First-principles data

Co2In2SnSb (space group R3m) was studied in r²SCAN, where its elastic tensor component C33 equals 148.3 GPa, its elastic tensor component C44 equals 48.20 GPa, its ν_VRH equals 0.328, its aggregate compressional wave velocity V_P equals 4.255 km s⁻¹, its v_t (polycrystal) equals 2.155 km s⁻¹ and its Debye temperature from elastic constants equals 268.0 K.
Zn2InSb2 (space group I4/mmm) was studied in r²SCAN, where its atomic volume equals 25 Å³ per atom.
TiIr2 (space group Fd-3m) was studied in RPA@r2SCAN, where its structural energy difference relative to the Cmmm form equals 435.2 meV/atom.
Within r²SCAN, Na3Sc3Ga2N6 (space group P-6) (+1.6% equibiaxial strain in (0001)) is found to have a calculated minimum direct band gap of 0.469 eV.
Si7GeSn6 (space group Imm2) (under an applied pressure of 8 GPa) was studied in GAM, where its atomic volume equals 24 Å³ per atom.
CaCdC2O6 (space group R-3) (in the CaMgC2O6 lattice) was studied in DD-r2SCANH, where its calculated band-gap energy equals 8.2 eV.
Ru2CoNiAl4 (space group P4mm) was studied in LDA (VWN), where its electronic density of states near the Fermi level (within about 0.2 eV) equals 0.586 states/eV per atom.
TiSn2TaO6 (space group Fm-3m) was studied in HSE, where its electronic density of states near the Fermi level (within about 0.2 eV) equals 0.277 states/eV per atom.
Within r²SCAN, HfTiAl (space group P63/mmc) is found to have an enthalpy of formation of -0.3 eV atom⁻¹.
C18H4I4N4S4 (space group P-1) (at 2 GPa) was studied in PET-MAD-S 1.6+D3(BJ) (machine-learned potential), where its atomic volume equals 14 Å³ per atom.
Within GAM, Ba5AgZn4 (space group P4/mmm) is found to have an atomic volume of 38 Å³ per atom.
Within optPBE-vdW, AuGa (space group P21/m) (remark: doubtful: it relaxed to a cell whose proportions differ from the given one's by over 8%) is found to have a calculated band-gap energy of 0.0 eV. Experimentally, AuGa (B31) has a band gap of 0 eV (a metal, no gap).
CoAgAl2 (space group Fm-3m) (at 2.5 GPa) was studied in SCAN, where its calculated band-gap energy equals 0.0 eV.
Within CAM-B3LYP+SOC, SrMgCr2O8 (space group I-4m2) (remark: without LO-TO splitting) is found to have a highest Γ-point phonon frequency of 1013 cm-1.
Within HSE, MgCu8 (space group I4/mmm) (in the MgZn8 lattice) is found to have a calculated band-gap energy of 0.0 eV.
Zr2NbSb (space group P4/mmm) was studied in BLYP, where its electronic density of states near the Fermi level (within about 0.2 eV) equals 0.636 states/eV per atom and its mean Fermi velocity ⟨v_F⟩ equals 3.941 10⁵ m/s.
Co2Au2GaSb (space group P-6m2) was studied in MACE-MPA-0 (machine-learned potential), where its enthalpy of formation equals 0.1 eV atom⁻¹.
PdNiF6 (space group R-3) (two-up, two-down spin sequence) was studied in LDA+U, where its highest spin magnetic moment among all atomic sites equals 1.735 Bohr magnetons and its relative energy E_rel (ferromagnetic start = 0) equals 0.540 meV per Ni atom.
Within MACE-MPA-0 (machine-learned potential), Pt7Ni (space group Fm-3m) (-2% uniaxial deformation along [111]) is found to have an E_strained − E_unstrained of 4.368 meV/atom and a tension-positive uniaxial stress of -4.614 GPa.
Within DFT-LDA, CoCu5 (space group C2/m) (in the CoNi5 lattice) is found to have an electronic density of states near the Fermi level (within about 0.2 eV) of 0.829 states/eV per atom, an electron spin polarization in an energy window around E_F of -50.49 % and a highest spin magnetic moment among all atomic sites of 0.815 Bohr magnetons.
Within DFT-LDA, Ca2FeN2 (space group C2/m) (remark: not the ground state) is found to have a calculated band-gap energy of 0.0 eV.
LaPtSbO6 (space group P312) (-2.4% (10-10) biaxial strain, out-of-plane dimension fixed) was studied in r²SCAN, where its calculated minimum direct band gap equals 2.941 eV.
Within SevenNet-l3i5 (machine-learned potential), MgRh2CoC (space group P4/mmm) is found to have a wavenumber of the lowest-lying optical phonon at the Brillouin zone centre (negative if imaginary) of 103.4 cm-1.
Within GGA-PBEsol, Na4MgSi2Se6 (space group C2) (-1% uniaxial deformation along [100]) (remark: doubtful) is found to have a CBM effective mass of 0.73 m0.
Within PBEsol+DMFT, Mn6ZnGeN2 (space group P4/mmm) is found to have a calculated band-gap energy of 0.0 eV.
Co2VGeSi2 (space group P4/mmm) was studied in MACE-MPA-0 (machine-learned potential), where its wavenumber of the lowest-lying optical phonon at the Brillouin zone centre (negative if imaginary) equals 75.82 cm-1.
Mn6FeGaO2 (space group Fm-3m) was studied in GGA-PBEsol (remark: doubtful: the run may have ended in a false, metastable or unconverged electronic or spin state), where its electronic density of states near the Fermi level (within about 0.2 eV) equals 0.869 states/eV per atom, its electron spin polarization in an energy window around E_F equals -10.65 % and its highest spin magnetic moment among all atomic sites equals 2.891 Bohr magnetons.
Within HSE, NbSi7C3Ge5 (space group R3m) is found to have a calculated band-gap energy of 0.0 eV.
Within DFT-LDA, Ca2Cu3Ga (space group R-3m) is found to have an electronic density of states near the Fermi level (within about 0.2 eV) of 0.516 states/eV per atom.
Ni2GeSi (space group P21/m) (+1% biaxial strain in the (001) plane) was studied in PET-OMAD-S (machine-learned potential), where its E_strained − E_unstrained equals 1.795 meV/atom and its mean in-plane stress σ_∥ (positive = tensile) equals 2.281 GPa.
Within PBEsol+SOC, FeCu2Au (space group R-3m) is found to have a net spin moment of 0.7 μB/atom.
Within TM, LuRbO2 (space group R-3m) is found to have an atomic volume of 19 Å³ per atom. In the lab, it shows a volume of 15.98 Å³/atom (diffraction).